Within r²SCAN, the neutral Vac_Rb defect in RbAgI2 (I-4m2) (supercell of 36 atoms) is found to have a mean radial displacement of the defect's first coordination shell (positive outward) of 0.036 Å and a maximum host-atom displacement of 0.150 Å.
Si substituting for P (8-fold site) in Sr3Cd2P4 (C2/m) (1 in 16) was studied in PBEsol, where its ΔE_sub equals 1.21 eV.
Within vdW-DF-C09, the neutral Vac_Sn defect (5-fold site) in La2Ir4AlSn3 (P-4m2) (supercell of 30 atoms) is found to have a density of states within about 0.4 eV of the Fermi energy of 0.708 states/eV per atom.
A (001)-oriented surface of TiGa2 (I41/amd) (t_film = 12.1 Å) was studied in HSE06, where its electron work function equals 4.07 eV.
A (110)-oriented surface of Ti2NbRh3 (P4/mmm) (t_film = 8.2 Å) was studied in rMS-RPBEl (remark: doubtful: it includes the strain energy of another functional's geometry), where its specific surface energy equals 2.05 J/m².
Within SCAN, Zr5Pt3 (P-4m2) is found to have a calculated band-gap energy of 0.00 eV. In the lab, Zr5Pt3 (P63/mcm) shows a band gap of 0 eV (a metal, no gap).
A (100)-oriented surface of Ta2NbGe2 (P4/mbm) (t_film = 6.8 Å) was studied in PBEsol+DMFT, where its largest local d moment surviving at long times in the paramagnet equals 0.137 Bohr magnetons, its max. d-shell μ_inst equals 1.736 Bohr magnetons and its QP mass enhancement equals 1.037.
The Mn_Cu defect in CoAg2Cu (Pmm2) (Mn doping level: 25%) was studied in r²SCAN, where its largest single-site spin moment (m_max) equals 4.121 Bohr magnetons.
Within SOGGA, ordered Sr2Mg0.5Zn0.5Sb2 (Cm) is found to have a me* of 0.28 m0.
Within r²SCAN, the neutral Vac_Nb defect in CoNbGe2 (P4/nmm) (32-atom cell, chemical potentials of the pure elements) is found to have an energy of formation of 2.52 eV.
The (100) surface of UCoP2 (P4/nmm) (5.5 Å film) was studied in BEEF-vdW, where its electron work function equals 3.97 eV.
Within r²SCAN, a (010)-oriented surface of Fe4Pd3Ni (C2/m) (t_film = 5.4 Å) is found to have a calculated band-gap energy of 0.00 eV.
Mn substituting for Ca in CaF2 (Fm-3m) (1 in 8) was studied in r²SCAN+rVV10, where its calculated largest eigenvalue gap in the neighborhood of the Fermi level equals 4.948 eV and its calculated energy gap between occupied and unoccupied states equals 4.948 eV. In experiments on undoped CaF2 (fluorite, Fm-3m), the band gap is 12.11 eV (298 K).
A (101)-oriented surface of CdS (P42/mnm) (t_film = 10.7 Å) was studied in r²SCAN, where its specific surface energy equals 0.46 J/m².
A (111)-oriented surface of β-Co (t_film = 6.0 Å) was studied in LDA, where its calculated band-gap energy equals 0.00 eV. Experimentally, bulk Co (A1, Fm-3m) has a band gap of 0 eV (metallic, no gap).
Within r²SCAN, the (11-20) surface of KNaTeBr6 (P312) (3.7 Å film) is found to have an average distance from each atom to its closest neighbor of 2.759 Å, a film thickness (nucleus to nucleus) of 2.728 Å and a min. internuclear distance of 2.671 Å.